Simulation summary

| formula | symmetry | case | theory | calculated VBM–CBM gap [eV] | experimental value |
|---|---|---|---|---|---|
| PdSeS | Pca21 | (1 0 0) surface plane, 8.8 Å thick film | GGA-PBEsol | 0.18 | bulk PdSeS (alloy, Pbca): band gap = 0.65 eV |
| ordered In0.2Ga0.8P0.6As0.4 | Cm | - | r²SCAN | 1.37 | - |
| V4Fe4Bi3Sb | P-43m | - | TPSS | 0.42 | - |
| scandium nitride (ScN) | - | (001)-oriented film, around 11 angstroms thick, outermost scandium swapped out for yttrium | GGA-PBEsol | 0.00 | - |
| defect stannite zinc indium selenide | - | (1 0 1) surface plane, 5.1 Å thick film | GGA-PBEsol | 1.39 | ZnIn2Se4 (I-42m): band gap = 2.0 eV (film, 295 K, optical absorption) |
| zircon-type hafnium silicate | - | (1 1 0) surface plane, 4.7 Å thick film | HSE06@PBE | 5.68 | bulk HfSiO4 (amorphous): band gap = 6.0 eV |
| diamond cubic silicon | - | (1 1 1) surface plane, H-terminated 15.7 Å slab | HSE | 1.51 | bulk Si (cubic, Fd-3m): band gap = 1.12 eV (298 K) |
| ordered TiSi0.5Ge0.5 | C2/m | (1 0 0) surface plane, 4.3 Å thick film | GGA-PBEsol | 0.00 | - |
| AlNbO4 | Cmc21 | - | PBE0 | 5.33 | - |
| InGaO3 | R-3 | - | PBE0@PBE | 4.05 | InGaO3 (β-Ga2O3 type, C2/m): band gap = 3.3 eV (approximate) |
| GaAsP2 | Cm | freestanding sheet, 1 layer thick | PBE0@PBE | 1.77 | - |
| ThS | Fm-3m | (110) surface, 10.0 Å film | GGA-PBEsol | 0.00 | bulk ThS (Fm-3m): band gap = 0 eV (a metal, no gap) |